Simulation summary

formula, space group, system, method, remark, result, experiment
CdI2-type platinum diselenide, -, -, LDA, -, N(E) within ~0.2 eV of EF 0.251 states/eV per atom, -
CdCu3O4, #8, -, PBEsol, -, E_form -0.56 eV/atom, -
PtAgCuAl, #47, -, r2SCAN, -, maximum distance from Cu to its first-shell neighbors 2.845 Å, -
BeZnSeTe, #25, -, HSE06, -, calculated VBM–CBM gap 2.25 eV, -
ilmenite sodium antimonate, #148, -, HSE06@PBE, -, calculated smallest valence-to-conduction band gap at the same k-point 4.700 eV, band gap = 3.6 eV (ilmenite)
Mg2HfTiO6, Pmm2, -, PBE, -, "frequency of the lowest Γ-point optical mode (negative values denote imaginary frequencies) 25.65 cm-1; direction-averaged optical dielectric constant 3.811; n_avg (long-wavelength limit, mean over directions) 1.952", -
CuAu-ordered GaAlN2, P-4m2, -1% biaxial strain in the (001) plane, PBE, -, cell volume per atom 11.1 Å³ per atom, -
rocksalt indium nitride, #225, -, PBE, -, aggregate compressional wave velocity VP 5.889 km s⁻¹; polycrystalline transverse sound velocity 3.398 km s⁻¹; θD^el 477.0 K, InN (P63mc): Debye temperature = 674 K (300 K)
RuIrSi4, R-3m, -, MACE-MPA-0 (machine-learned potential), doubtful: it relaxed to a cell whose proportions differ from the given one's by over 8%, elastic tensor component C11 214.6 GPa; elastic tensor component C12 167.5 GPa; elastic tensor component C13 154.4 GPa; elastic tensor component C33 214.4 GPa; elastic tensor component C44 7.06 GPa, -
Ba2TiSnO6, #25, +1% (001) biaxial strain, PBE, -, unit cell dimension a 4.142 Å; b-axis length 8.229 Å; unit cell dimension c 4.142 Å; density ρ 6.319 g/cm^3; mean distance to the closest neighbouring atom 2.157 Å; shortest bond length from Ba to its first coordination sphere 2.834 Å, -
GeSiO4, #4, "uniaxial ε_[100] = +1.5%, ε⊥ = 0", MACE-MPA-0+D3(BJ) (machine-learned potential), -, strain-induced change in total energy 0.552 meV atom⁻¹; uniaxial tensile stress (negative in compression) 0.766 GPa, -
TiNbO4, I-4m2, -, r2SCAN, -, cell volume per atom 12.4 Å³ per atom, -
ScLuTi2O6, #164, +1.6% (10-10) biaxial strain, PBE, -, unit cell dimension c 12.34 Å; density ρ 5.568 g/cm^3; mean distance to the closest neighbouring atom 2.041 Å; shortest bond length from O to its first coordination sphere 1.950 Å; maximum distance from O to its first-shell neighbors 2.236 Å; out-of-plane strain normal to (10-10) -1.399 %, -
nickel bromide, #166, -, LDA, -, maximum spin magnetic moment on a single atom 1.338 μB, "ordered moment = 2 μB (CdCl2 type, for Ni)"
Rh5B4, P63/mmc, -0.5% uniaxial strain along [11-20], r2SCAN, -, cell volume per atom 10.8 Å³ per atom, unstrained Rh5B4 (P63/mmc): volume = 10.72 Å³/atom (diffraction)
WNbCrN3, #44, -, SevenNet-0 (machine-learned potential), -, E_form -0.47 eV/atom, -
TaPt3S6Se2, #10, "(100) in-plane biaxial strain of +2%, no out-of-plane cell relaxation", PBE+D3(BJ), -, mean distance to the closest neighbouring atom 2.444 Å; shortest bond length from Pt to its first coordination sphere 2.397 Å; maximum distance from Pt to its first-shell neighbors 2.525 Å, -
Ga6P5As, #146, -, GFN1-xTB (tight binding), -, frequency of the lowest Γ-point optical mode (negative values denote imaginary frequencies) 67.24 cm-1, -
Al2GeSiO7, #8, -, PBEsol, -, E_form -2.60 eV/atom, -
Mg4STe3, P-4m2, +1.5% biaxial strain in the (001) plane, optB88-vdW, -, cell volume per atom 31.4 Å³ per atom, -
TaMo3S5Te3, Pm, -, r2SCAN+D3(BJ), -, unit cell dimension a 5.786 Å; b-axis length 3.244 Å; unit cell dimension c 13.36 Å; density ρ 6.701 g/cm^3; mean distance to the closest neighbouring atom 2.496 Å; β angle of the conventional unit cell 90.35 deg, -
W3TaS2Se6, #6, -, LDA, doubtful: it includes the strain energy of another functional's geometry, E_form -0.76 eV/atom, -
TaMo3S8, #25, -, GFN1-xTB (tight binding), doubtful: it relaxed to a cell whose proportions differ from the given one's by over 8%; without LO-TO splitting, highest Γ-point phonon frequency 408 cm-1, -
Al3P2As, #156, -, PET-OMAD-S (machine-learned potential), -, frequency of the lowest Γ-point optical mode (negative values denote imaginary frequencies) 70.89 cm-1, -